Computed values

HSE06 run on In6GaAlP8 (R3m, no. 160) finished: computed smallest direct gap = 1.446 eV
PET-MAD-S 1.6 (machine-learned potential) run on Mg2Pb3S3Se2 (R-3m, no. 166) finished: volume = 24.1 Å³ per atom
HSE06 run on MgSc2ZrO (P4/mmm) finished: bulk modulus = 102 GPa
HSE06 run on Ag2Pd3Zn (P4/mmm, no. 123) finished: energy of formation = -0.37 eV per atom
r2SCAN run on Ti2WIn (P4/mmm), +1% uniaxial strain along [110] finished: lattice constant a = 3.306 Å, lattice constant c = 6.393 Å, density = 9.374 g/cm³, mean distance to the nearest neighbour = 2.774 Å, shortest distance from In to its first shell of neighbours = 2.925 Å, longest distance from In to its first shell of neighbours = 3.306 Å
HSE06 run on RbKNaAs (P63mc, no. 186), with the lattice vectors of RbKNaSb (remark: without LO-TO splitting) finished: top optical phonon = 121 cm⁻¹
PBEsol run on SrZn2AlSi (I4mm, no. 107) finished: resistivity at 300 K = 14.8 μΩ cm
r2SCAN run on Ga5AsSb4 (R3m, no. 160) (remark: without LO-TO splitting) finished: top optical phonon = 251 cm⁻¹
MS-PBEl run on ScPdZnSn (F-43m, no. 216) finished: density of states within about 0.2 eV of the Fermi level = 0.432 states/eV per atom, mean Fermi velocity = 6.580 10⁵ m/s
HSE06 run on copper(II) metaborate (C2/c, no. 15) (remark: not the ground state) finished: volume = 8.1 Å³ per atom [experimental value: CuB2O4 (I-42d): volume = 8.82 Å³/atom (diffraction)]
PBEsol run on Pb2BiNbO6 (C2/m, no. 12) finished: energy of formation = -1.76 eV per atom
PBEsol run on PbMg3TeSSe2 (Cm, no. 8) finished: energy of formation = -0.91 eV per atom
r2SCAN run on CdPbS2 (R3m), on the lattice of CdHgS2 finished: lowest optical phonon at the zone centre (negative if imaginary) = -51.44 cm⁻¹
PET-OMat-S (machine-learned potential) run on NbAu (Pmma, no. 51) finished: bulk modulus = 172 GPa
PBEsol run on ScAlN2 (P3m1), -0.75% uniaxial strain along [11-20] finished: volume = 12.2 Å³ per atom
PET-OMAD-S (machine-learned potential) run on Cd2Sn2As3Sb (C2, no. 5) finished: volume = 29.4 Å³ per atom